DFT results

MACE-MPA-0 (machine-learned potential) run on CaMg3Se4 [Cm] finished: Debye temperature ΘD from the average sound velocity = 212.4 K
DFT (PBEsol) run on Li2NaInCl6 [R3] finished: static dielectric constant κ = 8.7
DFT-LDA run on Pt4S2Se5Te [P3m1], (0001) plane strained biaxially by +0.5% finished: D(E) averaged from about 0.4 eV below to about 0.4 eV above EF = 0.293 states/eV per atom
MACE-MPA-0 (machine-learned potential) run on KBa2BiO [P4/mmm] finished: G_Hill = 21.07 GPa, Young's modulus (Voigt–Reuss–Hill average) = 53.29 GPa, elastic stiffness c11 = 65.04 GPa, elastic stiffness c12 = 29.77 GPa, elastic stiffness c13 = 20.89 GPa, elastic stiffness c33 = 66.92 GPa
HSE06 hybrid DFT run on YAuAgAl [F-43m], keeping the YAuAgIn lattice finished: computed electronic band gap = 0.00 eV
r2SCAN meta-GGA run on In2Al2As3Sb [R3m], under uniaxial strain of +3% in the [1-100] direction, other dimensions fixed finished: avg. NN distance rNN = 2.561 Å, min. As–1NN distance = 2.460 Å, distance from arsenic to the furthest atom in its first coordination sphere = 2.658 Å
r2SCAN meta-GGA run on Ti3Ni3GeSi2 [P-62m], keeping the Ti3Pd3GeSi2 lattice (remark: doubtful) finished: intrinsic resistivity at 300 K = 177.9 μΩ cm
DFT-LDA run on CsKRbLaI6 [R3] (remark: doubtful: it includes the strain energy of another functional's geometry) finished: formation energy from the elements = -1.76 eV per atom
r2SCAN meta-GGA run on MgHgBe2Te4 [P3m1] finished: formation energy from the elements = -0.45 eV per atom
MACE-MPA-0 (machine-learned potential) run on Na2InGaS4 [I-4] (remark: without LO-TO splitting) finished: maximum zone-center phonon frequency (no LO-TO splitting) = 326 cm^-1
DFT (PBEsol) run on Sr2TiGaN [P4/mmm] finished: shear sound speed (polycrystalline) = 2.965 km/s, Debye temperature ΘD from the average sound velocity = 344.9 K
r2SCAN meta-GGA run on B2 MnPd, (001) plane strained biaxially by -1.2% (remark: not the ground state) finished: atomic volume = 15.2 Å³/atom; vs expt.: unstrained MnPd (Pm-3m): volume 15.63 Å³/atom (diffraction)
DFT (PBEsol) run on NbPt2 [Immm], +3% axial strain in the [010] direction (remark: without LO-TO splitting) finished: maximum zone-center phonon frequency (no LO-TO splitting) = 189 cm^-1
r2SCAN+SOC run on Nb2Cr3Mo [R-3m], (0001) plane strained biaxially by -1% finished: D(E) averaged from about 0.2 eV below to about 0.2 eV above EF = 1.014 states/eV per atom, strain energy per atom = 2.600 meV/atom, ⟨σ∥⟩ (tension positive) = -3.072 GPa
SevenNet-0 (machine-learned potential) run on Ba3LaO4 [C2/m], -4.5% biaxial strain in the (001) plane finished: min. optical phonon freq. at Γ (imag. as negative) = 44.76 cm^-1
DFT (PBEsol) run on B2 TiCo [Pm-3m], +3% biaxial strain in the (110) plane finished: D(E) averaged from about 0.2 eV below to about 0.2 eV above EF = 1.117 states/eV per atom, ⟨vF⟩ = 3.125 10⁵ m/s, spin polarisation in the vicinity of the Fermi level = 15.95 %, highest spin moment of any atom = 0.772 μB, strain energy per atom = 18.68 meV/atom, ⟨σ∥⟩ (tension positive) = 7.051 GPa
DFT (PBEsol) run on Ta4CoGe [I422] finished: D(E) averaged from about 0.4 eV below to about 0.4 eV above EF = 0.830 states/eV per atom, ω_max(Γ) of the simulation cell = 290.1 cm^-1
DFT (PBEsol) run on PtGe2 [Pnnm], +3.6% axial strain in the [001] direction finished: min. optical phonon freq. at Γ (imag. as negative) = 73.90 cm^-1
rVV10 run on Zn2SiGeSe6 [R3] finished: min. optical phonon freq. at Γ (imag. as negative) = 59.90 cm^-1
MVS run on Ga2SbTe2Se2 [Cm] finished: D(E) averaged from about 0.4 eV below to about 0.4 eV above EF = 0.421 states/eV per atom
rVV10 run on B3PN2 [Cmcm] finished: ω_max(Γ) of the simulation cell = 1177 cm^-1
PET-OMAD-S (machine-learned potential) run on TiNb4 [R-3m] finished: formation energy from the elements = 0.02 eV per atom
DFT (PBEsol) run on ZrTiCu [Imma] finished: polycrystalline longitudinal sound velocity = 5.089 km/s, shear sound speed (polycrystalline) = 2.422 km/s, Debye temperature ΘD from the average sound velocity = 318.0 K
r2SCAN meta-GGA run on Ti2Hg [I4/mmm] finished: formation energy from the elements = -0.12 eV per atom
r2SCAN+SOC run on HfZrN2 [Pmma] finished: atomic volume = 11.8 Å³/atom
DD-r2SCANH run on RbGeH3 [R3m] finished: computed min. direct gap = 3.162 eV
MACE-MPA-0 (machine-learned potential) run on K2NbRuO6 [Fm-3m] finished: min. optical phonon freq. at Γ (imag. as negative) = 151.6 cm^-1
HSE06 hybrid DFT run on Ga4Pb [I4/m], keeping the Al4Pb lattice finished: D(E) averaged from about 0.2 eV below to about 0.2 eV above EF = 0.345 states/eV per atom
r2SCAN meta-GGA run on HgIn4As4Se [R3m], keeping the HgIn4As4S lattice finished: avg. NN distance rNN = 2.605 Å, mean Se-site bond distance (CN = 4) = 2.684 Å
AM05 run on VAlO3 [R-3] finished: D(E) averaged from about 0.2 eV below to about 0.2 eV above EF = 0.611 states/eV per atom, spin polarisation in the vicinity of the Fermi level = 99.77 %, highest spin moment of any atom = 1.796 μB
rVV10 run on SrOBr [C2/m], at 3 GPa finished: min. optical phonon freq. at Γ (imag. as negative) = 80.13 cm^-1
PET-OMAD-S (machine-learned potential) run on BaSr2CaSe4 [Cmmm], (010) plane strained biaxially by -1.5% finished: strain energy per atom = 5.026 meV/atom, ⟨σ∥⟩ (tension positive) = -1.868 GPa